DFT results

Formula  Space group  System  observed  Theory  Result
Ni₃CoSi₄  #11  (011) facet, without spin polarization  -  RPBE  work function 4.48 eV
Ga3AlP4  I-42m  -  -  an optimally tuned hybrid (PBE-based)  tuned share of exact exchange at short range 23.9 %; spread of the Wannier function that it's tuned on 3.33 Å²
bismite (Bi₂O₃)  -  -  bulk modulus 85.4 GPa (alpha, monoclinic, powder, 300 K, high-pressure synchrotron XRD)  r2SCAN+rVV10  bulk modulus 68 GPa
IrCr₃  #223  (111) facet  -  DFT-r2SCAN  work function 4.09 eV
Pb7ZnGa16Te16Se16  P1  -  -  DFT-PBEsol  energy of formation -0.41 eV per atom
Cu16NbP15N32  I-4  -  -  r2SCANh  calculated band gap with spin-orbit coupling 2.42 eV; density 5.40 g/cm³; energy above competing phases 19 meV/atom
Bi4CdTe7  P-3m1  -  -  optB86b-vdW  volume 33.5 Å³ per atom
SnZnCs₂Te₄  #121  -  -  an optimally tuned hybrid (PBE-based, with a spin-orbit correction)  calculated excess of the least direct gap over the band gap, by the optimally tuned hybrid 0.72 eV
K3Nb2S11  C2/c  -  -  r2SCAN+rVV10  shear modulus 9 GPa; Young's modulus 23 GPa
Ca2MoO5  C2  gap: HSE06, wavelength: 589, thickness: 500  -  an independent-particle absorption spectrum (r2SCAN, shifted to HSE06's gap)  calculated height of the onset of absorption above the band gap 0.13 eV; refractive index at 589 nm 2.01; birefringence at 589 nm 0.164
Ga₉Ru₅Y₂  #139  (111) facet  -  DFT-r2SCAN  surface energy 1.67 J/m²
Cd₂RhTb  #63  -  -  r2SCAN+rVV10  energy of formation -0.52 eV per atom